langasite-type Ca3Ga3TaSi2O14: calculated and measured properties

Volume. Calculations give 12.31 Å³/atom with vdW-DF-cx, 12.75 Å³/atom with GGA-PBE, 12.37 Å³/atom with vdW-DF3-opt2, 12.05 Å³/atom with HSEsol, 12.31 Å³/atom with r²SCAN, 13.22 Å³/atom with vdW-DF2, 12.43 Å³/atom with revTPSS, 12.18 Å³/atom with r2SCAN+D3, 12.4 Å³/atom with HSE, 12.24 Å³/atom with GGA-PBEsol, 11.8 Å³/atom with LDA, 12.88 Å³/atom with BEEF-vdW, 12.39 Å³/atom with PBE0 and 12.44 Å³/atom with rev-vdW-DF2. Experiment gives 12.34 Å³/atom (293 K, diffraction) and 12.35 Å³/atom (diffraction).

C12. Calculations give 67 GPa with vdW-DF2, 74.1 GPa with rev-vdW-DF2, 65.2 GPa with BEEF-vdW, 79.4 GPa with HSEsol, 86.2 GPa with LDA, 75.9 GPa with vdW-DF3-opt2, 80.7 GPa with r2SCAN+D3, 76.2 GPa with GGA-PBEsol, 75.2 GPa with optB88-vdW, 75.4 GPa with optB86b-vdW, 77.6 GPa with r²SCAN, 73.5 GPa with HSE, 74.1 GPa with PBE0 and 78 GPa with LAK. Measurements give 83.15 GPa (4.2 K, ultrasonic pulse-echo), 74.6 GPa (296 K, at constant electric field) and 75.2 GPa (impedance and pulse-echo).

C44. Calculations give 28.4 GPa with HSEsol, 31.7 GPa with revPBE+D3, 27.9 GPa with LDA, 27.1 GPa with revTPSS, 29.1 GPa with vdW-DF3-opt2, 23.1 GPa with GGA-PBEsol, 14.7 GPa with vdW-DF2, 27.6 GPa with PBE+D3, 24.8 GPa with LAK, 24 GPa with PBE0, 32 GPa with SCAN, 30.5 GPa with optB86b-vdW, 23.5 GPa with HSE and 32.6 GPa with r²SCAN. In the lab it is 41.5 GPa (impedance and pulse-echo), 41.7 GPa (296 K, at constant electric field) and 39.02 GPa (4.2 K, ultrasonic pulse-echo).